When tetragonal Ta₂TiC₃ in I4/mmm is calculated with r²SCAN, the cell parameter a is 3.133 Å, the c lattice constant is 13.27 Å, the ρ is 11.36 g/cm3 and the nearest-neighbor distance averaged over all atoms is 2.175 Å. We ran GGA-PBEsol on NiAs-type titanium monoarsenide (at 2 gigapascals) and found that its average volume per atom is 16.8 Å³/atom. When MgAlIn2 in I-4m2 is calculated with LDA, the ΔH_f is 0.00 eV/atom. When rhombohedral GaAu₂Sb in R3̄m is calculated with GGA-PBEsol, the average volume per atom is 20.3 Å³/atom. As measured, unstrained LaGaO3 (orthorhombic perovskite, Pnma) has a band gap of 4.4 eV. We ran DD-RSH-CAM on orthorhombic lanthanum gallium oxide in Pnma (under +3% shear between [001] and [010]) and found that its theoretical minimum direct band gap is 6.829 eV. We ran r²SCAN on MnAs4 in P-1 and found that its average volume per atom is 18.1 Å³/atom. We ran HSE06 on rhombohedral CdPb₂As₂ in R3̄m (keeping the CdSn₂As₂ lattice) and found that its density of states within about 0.2 eV of the Fermi energy is 0.235 states/eV per atom. We ran HSE06 on rhombohedral SrMgC₂O₆ in R3̄ (-2% (0001) biaxial strain) and found that its theoretical bandgap energy is 7.05 eV. We ran HSE06+D3(BJ) on triclinic Hf₂TiSe₃S₃ in P1 and found that its theoretical bandgap energy is 0.72 eV. In the lab, ZrSi (Cmcm) shows a volume of 17.49 Å³/atom (diffraction). When ZrSi in Fm-3m is calculated with LDA, the average volume per atom is 18.6 Å³/atom. When rhombohedral ordered Sc₀.₂In₀.₆Ga₀.₂N in R3m is calculated with evGW0@r2SCAN, the theoretical bandgap energy is 1.07 eV. We ran r²SCAN on tetragonal CaMgSe₂ in P4/mmm and found that its reciprocal of the direction-averaged inverse hole effective mass is 0.383 m_e and its relative energy E_rel (reference: R3̄m structure) is 47.22 meV atom⁻¹.